{"compound": "K2MoAgBr6", "space_group": "No. 225", "method": "PET-OMat-S (machine-learned potential)", "volume [Å³/atom]": 32.2}
{"compound": "gaspéite (nickelous carbonate)", "lab value": "volume 8.98 Å³/atom (diffraction)", "method": "GGA-PBE", "remark": "not the ground state", "volume [Å³/atom]": 9.2}
{"compound": "Pd4GeSi", "space_group": "P-6m2", "system": "at 2.5 GPa", "method": "PET-OMAD-S (machine-learned potential)", "volume [Å³/atom]": 14.0}
{"compound": "AlRe3", "space_group": "No. 166", "method": "GGA-PBEsol", "volume [Å³/atom]": 14.4}